Task: estimate the GGA-PBE result for NiFeS4 (space group P21/c).
Answer: V/N 14.1 Å³ per atom

Experiment gives CuGaSe2 (I-42d) a volume of 21.76 Å³/atom (293 K, diffraction).
Task: estimate the r²SCAN result for CuGaSe2 (space group Pna21, No. 33).
Answer: V/N 21.8 Å³ per atom